{"compound": "monoclinic Ta₃MoS₈", "space_group": "Pm", "method": "r²SCAN+rVV10", "volume [Å³/atom]": 19}
{"compound": "monoclinic V₂O₅", "space_group": "Cc", "method": "r²SCAN+U", "volume [Å³/atom]": 13, "expt.": "V2O5 (Pmmn): volume = 12.80 Å³/atom (292 K, diffraction)"}